Calculated properties

MnO3Sc [R3m] by HSE06 → computed E_g (direct) 2.84 eV
AlGeSe [P2/m] by HSE06 → computed E_g (direct) 1.37 eV, computed energy gap including spin-orbit interaction 1.29 eV
Ag2Cu2O3 [I4_1/amd] by HSE06 → computed E_g (direct) 2.34 eV, density 6.91 g/cm³, decomposition energy (negative if stable) 8 meV atom⁻¹ [experiment: Ag2Cu2O3 (I41/amd): optical gap 2.2 eV (direct, RF sputtered film)]
BeF4LiO2P [Fdd2] by r2SCAN0 → computed E_g (direct) 9.39 eV, density 1.85 g/cm³, decomposition energy (negative if stable) 91 meV atom⁻¹
BiILi2O6 [R-3] by r2SCAN → computed E_g (direct) 2.80 eV
Mg6Mo2O9 [P-31m] by HSE06 → computed E_g (direct) 3.68 eV, density 4.73 g/cm³
Fe2UO6 [P-31m] by r2SCAN+U → computed E_g (direct) 1.70 eV
AcSbS3 [P212121] by r2SCAN+rVV10 → computed E_g (direct) 1.79 eV
Au2InLaO4 [P2/c] by r2SCAN → computed E_g (direct) 0.54 eV
fluorite HfO2 by r2SCAN → computed E_g (direct) 4.30 eV [experiment: HfO2 (monoclinic, P21/c): smallest direct gap 5.61 eV (powder, 300 K, diffuse reflectance)]
Ba2SnTe3 [P-3m1] by r2SCAN → computed E_g (direct) 1.70 eV
α-Al2O3 [R-3c] by HSE06 → computed E_g (direct) 8.10 eV [experiment: band gap 8.8 eV (α, 300 K)]
Ba6Hf4IrO36Ta7Tl6 [P3m1] by HSE06 → computed E_g (direct) 2.88 eV
niter (KNO3) by HSE06 → computed E_g (direct) 4.96 eV
chalcopyrite CdGeP2 [I-42d] by HSE06 → computed E_g (direct) 1.67 eV, computed energy gap including spin-orbit interaction 1.67 eV [experiment: band gap 1.72 eV, band gap 1.8 eV (0 K)]
CrN5P2 [P-1] by HSE06+D3 → computed E_g (direct) 3.24 eV, density 2.99 g/cm³